[MACE-MPA-0 (machine-learned potential)] Rh2O3(II)-type Fe2O3 (Pbcn, #60): volume per atom = 11 A^3/atom [experiment: Fe2O3 (R-3c): volume 10.09 Å³/atom (diffraction)]
[rev-vdW-DF2] IrSn2Pb2 (Pnc2, #30): DOS near EF (about ±0.4 eV) = 0.441 states/eV per atom
[TM] Pb5SSe3Te (Cm, #8), neutral Pb on the Se site (site 3 of 3), 30-atom supercell (remark: doubtful: the moment doesn't fit the electron count, so bands are partly filled on this k-mesh): total magnetic moment per cell = 1.757 μB, largest on-site spin moment = 0.319 μB
[r2SCAN+rVV10] InSbSeTe2 (R-3m): calculated energy gap = 0.5 eV